DFT results

DFT-PBE predicts that Ge<sub>2</sub>SiN<sub>4</sub> [P2<sub>1</sub>/m] (+3% equibiaxial strain in (001)) has a lattice constant a of 8.176 Å, a lattice constant b of 3.136 Å, a lattice constant c of 7.898 Å, a density of 4.382 g/cm³, a mean distance to the nearest neighbour of 1.805 Å and a shortest distance from Ge to its first shell of neighbours of 1.858 Å.
revTPSS predicts that Bi<sub>2</sub>SbSe<sub>3</sub> [P3m1] has a computed band gap of 0.00 eV.
MACE-MPA-0 (machine-learned potential) gives CuAl<sub>2</sub>B<sub>6</sub> [C2/m] a shear modulus (Hill average) of 49.77 GPa and a Young's modulus (Hill average) of 137.2 GPa.
DFT-PBE predicts that MgMn<sub>2</sub>O<sub>4</sub> [Fddd] has a lattice constant a of 8.056 Å, a lattice constant b of 8.154 Å, a lattice constant c of 9.526 Å, a density of 4.207 g/cm³ and a mean distance to the nearest neighbour of 1.932 Å.
AM05 gives HgSnS<sub>2</sub> [R3m] (remark: doubtful) a mean electron mass of 0.90 m_e.
PBE+D3(BJ) gives TiSSe [P3m1] an elastic constant C13 of 15.77 GPa, an elastic constant C33 of 54.81 GPa and an elastic constant C44 of 20.94 GPa.
DFT-PBEsol predicts that CuGaCr<sub>2</sub>Se<sub>6</sub> [R3] ([0001] axis strained uniaxially by -0.5%) has a density of states within about 0.2 eV of the Fermi level of 0.347 states/eV per atom, a spin polarisation near the Fermi level of 53.63 %, a largest spin moment on one atom of 2.530 μB, an energy relative to the unstrained cell of 0.080 meV/atom and a uniaxial stress, positive in tension of -0.215 GPa.
DFT-PBEsol predicts that VCoSi [F-43m] (remark: doubtful: it includes the strain energy of another functional's geometry) has an energy of formation of -0.60 eV/atom.
PET-OMAD-S (machine-learned potential) gives zinc-blende GaP [F-43m] (-2% biaxial strain in the (110) plane) a volume of 19.6 Å³/atom. In the lab, unstrained GaP (F-43m) shows a volume of 20.24 Å³/atom (diffraction).
DFT-PBEsol gives InFe<sub>3</sub>O<sub>6</sub> [R3] a volume of 10.4 Å³/atom.
DFT (LDA) predicts that TiMoS<sub>4</sub> [Pm] (remark: doubtful: it includes the strain energy of another functional's geometry) has an energy of formation of -1.15 eV/atom.
DFT (LDA) gives In2Sc3Al3N8 [Pm] (remark: doubtful: it includes the strain energy of another functional's geometry) an energy of formation of -1.33 eV/atom.
PBE0 gives W<sub>2</sub>MoSi<sub>6</sub> [C222] ((001)-plane biaxial strain: +1%, cell clamped out of plane) (remark: doubtful: it includes the strain energy of another functional's geometry) an energy relative to the unstrained cell of 7.214 meV/atom.
SevenNet-0 (machine-learned potential) gives GaScO3 [R-3] (remark: without LO-TO splitting) a top optical phonon of 635 cm-1.
AM05 gives delta-HfN a volume of 11.4 Å³/atom. Measurements on HfN (Fm-3m) find a volume of 11.53 Å³/atom (diffraction).
PET-OMat-S (machine-learned potential) predicts that BaAg<sub>2</sub>Al [R-3m] (remark: without LO-TO splitting) has a top optical phonon of 229 cm-1.
DFT-PBEsol gives rock-salt GeSe (1.5 GPa) a lattice constant a of 5.516 Å, a density of 6.001 g/cm³, a mean distance to the nearest neighbour of 2.758 Å, a shortest distance from Se to its first shell of neighbours of 2.758 Å, a longest distance from Se to its first shell of neighbours of 2.758 Å and a change in volume of -2.071 %. In the lab, GeSe (high-temperature cubic B1, Fm-3m) at ambient pressure shows a = 5.73 Å. In the lab, GeSe (orthorhombic, Pnma) at ambient pressure shows a density of 5.6 g/cm³ (298 K).
PBE0@PBE gives an isolated sheet of MoO<sub>2</sub> an electron affinity of 4.90 eV.
DFT-PBEsol gives NaTa3O8 [Pmmn] (remark: without LO-TO splitting) a top optical phonon of 991 cm-1.
GW (G0W0@PBE) predicts that Ga<sub>4</sub>PAs<sub>3</sub> [P3m1] (1.5 GPa) has a computed smallest direct gap of 1.294 eV. In the lab, Ga4PAs3 (alloy, F-43m) shows a band gap of 1.72 eV (film, photoluminescence).
DFT (LDA) gives AgTaNbMo3 [Cmm2] a density of states within about 0.2 eV of the Fermi level of 0.775 states/eV per atom.
DFT-PBEsol predicts that Ag<sub>2</sub>CuNi [P4/mmm] (16 GPa) has a volume of 12.6 Å³/atom.
PBE+U predicts that FeNi<sub>2</sub>O<sub>4</sub> [Fd-3m] has a volume of 10.4 Å³/atom.
DFT (LDA) predicts that SiGe [R-3m] has a volume of 20.8 Å³/atom.